Q: What does SevenNet-l3i5 (machine-learned potential) give for Al2Ga3InP6 in No. 6?
A: The wavenumber of the lowest-lying optical phonon at the Brillouin zone centre (negative if imaginary) is 64.00 cm^-1.

Task: estimate the SevenNet-0 (machine-learned potential) result for In2ScAlO4 in P-3m1.
Answer: wavenumber of the lowest-lying optical phonon at the Brillouin zone centre (negative if imaginary) 22.15 cm^-1

Q: What does MACE-MPA-0 (machine-learned potential) give for CMo3N5Zr3 in No. 156?
A: The wavenumber of the lowest-lying optical phonon at the Brillouin zone centre (negative if imaginary) is -113.1 cm^-1.

Q: What does rigid-ion Morse (force field) give for beta-copper aluminum oxide (remark: doubtful: it relaxed to a cell whose proportions differ from the given one's by over 8%)?
A: The wavenumber of the lowest-lying optical phonon at the Brillouin zone centre (negative if imaginary) is 115.9 cm^-1.

Task: estimate the DFT-LDA result for BInNP in No. 156.
Answer: wavenumber of the lowest-lying optical phonon at the Brillouin zone centre (negative if imaginary) -65.32 cm^-1

Task: estimate the PET-MAD-S 1.6 (machine-learned potential) result for B8N7P in No. 8.
Answer: wavenumber of the lowest-lying optical phonon at the Brillouin zone centre (negative if imaginary) 304.9 cm^-1

Q: What does PBE+D3(BJ) give for WMoSe4 in P-6m2 (-1.6% biaxial strain in the (0001) plane)?
A: The wavenumber of the lowest-lying optical phonon at the Brillouin zone centre (negative if imaginary) is 29.83 cm^-1, the ⟨ε∞⟩ is 13.72 and the zero-frequency electronic refractive index (directional average) is 3.704.

Q: What does DFT (PBEsol) give for yttrium orthoaluminate in No. 74?
A: The wavenumber of the lowest-lying optical phonon at the Brillouin zone centre (negative if imaginary) is 118.5 cm^-1, the ⟨ε∞⟩ is 4.258 and the zero-frequency electronic refractive index (directional average) is 2.064.
Experimentally, YAlO3 (Pnma) has a refractive index of 1.938 (at 589 nm). Experimentally, YAlO3 (orthorhombic distorted perovskite (Pbnm), Pnma) has an electronic permittivity of 3.625 (single crystal, along b, 300 K, spectroscopic ellipsometry).

Task: estimate the r2SCAN meta-GGA result for Al2O6SrZr in No. 121.
Answer: wavenumber of the lowest-lying optical phonon at the Brillouin zone centre (negative if imaginary) -233.0 cm^-1

Q: What does MACE-MPA-0+D3(BJ) (machine-learned potential) give for H4InRb in No. 119?
A: The wavenumber of the lowest-lying optical phonon at the Brillouin zone centre (negative if imaginary) is -140.6 cm^-1.

Q: What does PET-OMat-S (machine-learned potential) give for CoNi3 in No. 166?
A: The wavenumber of the lowest-lying optical phonon at the Brillouin zone centre (negative if imaginary) is 105.5 cm^-1.

Task: estimate the DFT (PBEsol) result for 2H-silicon (under biaxial strain of -1% in the (10-10) plane).
Answer: wavenumber of the lowest-lying optical phonon at the Brillouin zone centre (negative if imaginary) 86.77 cm^-1

Task: estimate the SevenNet-0 (machine-learned potential) result for F5LiMg5O3 in No. 160.
Answer: wavenumber of the lowest-lying optical phonon at the Brillouin zone centre (negative if imaginary) 145.7 cm^-1

Task: estimate the DFT-LDA result for CuAu-ordered GaInP2.
Answer: wavenumber of the lowest-lying optical phonon at the Brillouin zone centre (negative if imaginary) 77.36 cm^-1

Task: estimate the DFT (PBE) result for MgZnSe2 in P3m1 (+1.6% biaxial strain in the (0001) plane).
Answer: wavenumber of the lowest-lying optical phonon at the Brillouin zone centre (negative if imaginary) 55.35 cm^-1 and ⟨ε∞⟩ 5.915

Q: What does PBE+D3(BJ) give for Cd3Se4Zn in No. 121 (-2.4% uniaxial strain parallel to [110])?
A: The wavenumber of the lowest-lying optical phonon at the Brillouin zone centre (negative if imaginary) is 29.69 cm^-1.